Ta6S (C2/c): calculated and measured properties

Density
- calculated, r²SCAN: 15.14 g/cm³
- expt.: 15.21 g/cm³ (directly measured density)
- expt.: 15.18 g/cm³ (X-ray density)

Volume
- calculated, r²SCAN: 17.51 Å³/atom
- expt.: 17.44 Å³/atom (diffraction)